Computed values

rock-salt yttrium monosulfide in Fm3̄m by r²SCAN+rVV10 => shear modulus μ 50 GPa, Young's modulus of elasticity 129 GPa [experiment: shear modulus 48.88 GPa (NaCl type, polycrystal), Young's modulus 125.5 GPa (single crystal, isotropic average of ultrasonic single-crystal elastic constants)]
Ta3S in P4/nmm by r²SCAN+rVV10 => shear modulus μ 68 GPa, Young's modulus of elasticity 169 GPa
B₃C₂N₅ in P3m1 by r²SCAN+rVV10 => shear modulus μ 155 GPa, Young's modulus of elasticity 374 GPa
Rh₄GaGeAs₂ in Pm by r²SCAN+rVV10 => shear modulus μ 78 GPa, Young's modulus of elasticity 205 GPa
corundum-type iron(III) oxide by DFT-PBEsol => shear modulus μ 75 GPa, Young's modulus of elasticity 198 GPa [experiment: shear modulus 93 GPa (trigonal, 293 K, polycrystal average from single-crystal data), Young's modulus 275 GPa (hematite)]
ordered Na₁.₅Li₀.₅SnO₃ in C2/m by DFT-r2SCAN => shear modulus μ 64 GPa, Young's modulus of elasticity 158 GPa
MgSb₂O₅ in P1̄ by DFT-r2SCAN => shear modulus μ 19 GPa, Young's modulus of elasticity 46 GPa
SrZn₃O₄ in Cmc2₁ by r²SCAN+rVV10 => shear modulus μ 39 GPa, Young's modulus of elasticity 107 GPa
Re6RuCN2 in P-6m2 by DFT-r2SCAN => shear modulus μ 223 GPa, Young's modulus of elasticity 567 GPa
TiSnF₈ in P2₁ by r²SCAN+U+rVV10 => shear modulus μ 15 GPa, Young's modulus of elasticity 34 GPa
MnIn₁₄GeTe₈Se₁₆ in Cm by r²SCAN+rVV10 => shear modulus μ 12 GPa, Young's modulus of elasticity 29 GPa
copper germanate in C2/m by r²SCAN+U => shear modulus μ 37 GPa, Young's modulus of elasticity 93 GPa
Ta2BS2 in R-3m by r²SCAN+rVV10 => shear modulus μ 51 GPa, Young's modulus of elasticity 124 GPa
Ba₂PdGaO₂ in P4/nmm by DFT-r2SCAN => shear modulus μ 37 GPa, Young's modulus of elasticity 97 GPa
HfNb₃Se₂ in Cm by r²SCAN+rVV10 => shear modulus μ 54 GPa, Young's modulus of elasticity 138 GPa
NaSc2Ti4Nb4N11 in P-3m1 by DFT-r2SCAN => shear modulus μ 165 GPa, Young's modulus of elasticity 403 GPa
TiTa₃Si₂ in P2₁/m by DFT-r2SCAN => shear modulus μ 114 GPa, Young's modulus of elasticity 286 GPa
Sr4SnN4 in P-1 by DFT-r2SCAN => shear modulus μ 34 GPa, Young's modulus of elasticity 88 GPa
GdCuHg₆Zn₈Se₈S₈ in Cm by r²SCAN+rVV10 => shear modulus μ 18 GPa, Young's modulus of elasticity 49 GPa
Fe4Pt5 in I4/mmm by DFT-r2SCAN => shear modulus μ 44 GPa, Young's modulus of elasticity 123 GPa
Sr₂₄B₇N₂₃ in P4mm by DFT-r2SCAN => shear modulus μ 18 GPa, Young's modulus of elasticity 50 GPa
La6SnGe2S14 in P3 by DFT-r2SCAN => shear modulus μ 30 GPa, Young's modulus of elasticity 77 GPa
rhenium triboride in P3̄m1 by DFT-r2SCAN => shear modulus μ 260 GPa, Young's modulus of elasticity 620 GPa
LuPtAs in P-6m2 by DFT-r2SCAN => shear modulus μ 29 GPa, Young's modulus of elasticity 80 GPa